DFT results

Crystal; Space group; Case; expt.; Functional; Remark; Result
Cu2HfZr; No. 51; at p = 8 GPa; -; DFT-PBE; -; calculated energy gap 0.00 eV
Cu2PbO2; C2/c; -0.75% biaxial strain in the (010) plane; -; DFT (LDA); doubtful; directional harmonic mean hole mass ⟨1/m_h*⟩⁻¹ 1.254 mₑ
Si; No. 12; (001) biaxial strain, ε = +0.8%; unstrained Si (Fd-3m): highest zone-centre phonon = 520 cm⁻¹ (Raman scattering); modified Tersoff (force field); without LO-TO splitting; top zone-centre optical mode 611 cm⁻¹
Bi2FeAlO6; P4/mmm; -; -; DFT-PBE; -; "ρ 8.893 g/cm3; mean NN distance 2.059 Å; lattice constant a 3.803 Å; c-axis lattice parameter 7.703 Å; average of the 12 shortest interatomic distances from the Bi site 2.701 Å"
LiRb3O2; No. 224; -; -; DFT-r2SCAN; -; cell volume per atom 22.8 A^3/atom
SiC; No. 187; -; -; SevenNet-l3i5 (machine-learned potential); -; energy difference ΔE with respect to the R3m phase 1231 meV per atom
BaCa2F6; P-3m1; -; -; DFT-PBEsol; -; calculated energy gap 6.77 eV
Ni4PtMn5; No. 123; -; -; DFT-r2SCAN; -; cell volume per atom 12.9 A^3/atom
Ag3CuNi2Sn2; P-4m2; +1.6% biaxial strain in the (001) plane; -; DFT-PBEsol; -; "lattice constant a 4.243 Å; c-axis lattice parameter 6.848 Å; ρ 9.991 g/cm3; mean NN distance 2.700 Å; shortest Sn–neighbor distance in the first coordination shell 2.673 Å; distance from Sn to its farthest first-shell neighbor 3.259 Å"
Al2CoIr; No. 123; -; -; DFT-r2SCAN; doubtful: it includes the strain energy of another functional's geometry; E_form -0.83 eV per atom
BiTlS2; No. 166; -; volume = 26.59 Å³/atom (295 K, diffraction); BLYP; -; cell volume per atom 30.0 A^3/atom
murashkoite (FeP); -; (001) biaxial strain, ε = -1.5%; unstrained FeP (Pnma): volume = 11.80 Å³/atom (diffraction); DFT-PBE; -; cell volume per atom 11.1 A^3/atom
SiCO4; No. 4; -; -; DFT-PBEsol; -; E_form -1.88 eV per atom
PbSnPBi; No. 160; -; -; PET-MAD-S 1.6 (machine-learned potential); doubtful: it relaxed to a cell whose proportions differ from the given one's by over 8%; wavenumber of the lowest-lying optical phonon at the Brillouin zone centre (negative if imaginary) 32.10 cm⁻¹
Sn2PbBaO6; No. 123; -; -; MACE-MPA-0 (machine-learned potential); without LO-TO splitting; top zone-centre optical mode 664 cm⁻¹
wurtzite ZnO; P63mc; -; band gap = 3.44 eV (0 K); DFT-PBE; -; calculated energy gap 0.82 eV